According to LDA, B2NP (P3m1) (+1% uniaxial strain along [1-100]) has a theoretical band gap of 0.17 eV. At the HSE06 level, rhombohedral Y$_2$CdP$_2$Br$_2$ (R3m) (biaxially strained by +1.5% in the (0001) plane, cell otherwise fixed) shows a theoretical band gap of 1.22 eV. At the LAK level, CsKNO8Br (I-4m2) shows a theoretical band gap of 0.00 eV. At the PBEsol level, tetragonal ZrSiS (P4/nmm) (+0.8% axial strain in the [100] direction) shows a theoretical band gap of 0.00 eV. In the lab, unstrained ZrSiS (tetragonal layered, P4/nmm) shows a band gap of 0 eV (metallic, no gap). According to WC, monoclinic YScInN$_3$ (C2/m) (at 8 GPa) has a theoretical band gap of 1.03 eV. At the AM05 level, cubic ThB$_{12}$ (Fm-3m) shows a theoretical band gap of 0.00 eV. At the optB88-vdW level, trigonal ordered InSe$_{0.75}$S$_{0.25}$ (P3m1) ((0001) biaxial strain, ε = +1.5%) (remark: doubtful: the gap is so narrow that the bands may be crossed or inverted) shows a theoretical band gap of 0.14 eV. According to rev-vdW-DF2, rhombohedral Ta$_2$NbMoC$_4$ (R3m) has a theoretical band gap of 0.00 eV. At the LDA level, SnGeS2 (Pmn21) (on the lattice of SnGeSe2) shows a theoretical band gap of 1.11 eV. According to GLLB-SC, monoclinic Pb$_2$Se$_2$VO$_8$Cl (P2$_1$) (+2.25% [010]/[100] shear strain) has a theoretical band gap of 2.03 eV. Measurements on unstrained Pb2Se2VO8Cl (monoclinic) find a band gap of 2.41 eV. At the PBE level, orthorhombic InBAlAs3 (Imm2) (remark: doubtful: the gap is so narrow that the bands may be crossed or inverted) shows a theoretical band gap of 0.11 eV. At the GW (G₀W₀@PBE) level, tetragonal YNbO$_4$ (P-4m2) shows a theoretical band gap of 2.76 eV. Experimentally, YNbO4 (C2/c) has an optical gap of 4.3 eV (luminescence excitation spectrum).